Calculated properties

Within HSE06, Co1 Ge2 Ni2 Ti1 (P4mm, tetragonal) is found to have a magnetization M of 0.6 μ_B/atom.
Within v2-sregTM, Co4 Fe4 Ni1 Pt1 (Amm2, orthorhombic) is found to have a magnetization M of 1.8 μ_B/atom.
Fe3 V1 (Pm-3m, cubic) was studied in r2SCAN (remark: doubtful), where its magnetization M equals 1.2 μ_B/atom.
Fe1 La1 O6 Ru2 (R3, rhombohedral) was studied in OFR2 (remark: doubtful), where its magnetization M equals 0.3 μ_B/atom.
Within PBEsol, Dy2 S2 Te1 (I4/mmm, tetragonal) (keeping the Ce2S2Te lattice) is found to have a magnetization M of 2.0 μ_B/atom.
Within r2SCAN, Fe2 Mg1 Mn1 N1 (P4/mmm, tetragonal) (remark: doubtful: it relaxed to a cell whose proportions differ from the given one's by over 8%) is found to have a magnetization M of 1.6 μ_B/atom.
Within optPBE-vdW, Rh4Ni3 (Cm) is found to have a magnetization M of 0.3 μ_B/atom.
Within MS1, CmS2 (P2_1/m, monoclinic) ([001] axis strained uniaxially by -1.6%) is found to have a magnetization M of 0.0 μ_B/atom.
Within PBEsol, Al2 Fe2 Ir2 Mn1 Ti1 (P-4m2, tetragonal) is found to have a magnetization M of 0.4 μ_B/atom.
P1 S1 U1 (P4/nmm, tetragonal) was studied in BEEF-vdW, where its magnetization M equals 0.8 μ_B/atom. As measured, P1 S1 U1 (P4/nmm) has a saturation moment per atom of 0.3467 μB (5 K, spontaneous moment from easy-axis magnetisation).
ZrVS2Se2 (P-3m1) was studied in rev-vdW-DF2, where its magnetization M equals 0.2 μ_B/atom.
Within LDA, Hf1 Mn2 Sb2 (I4/mmm, tetragonal) is found to have a magnetization M of 1.0 μ_B/atom.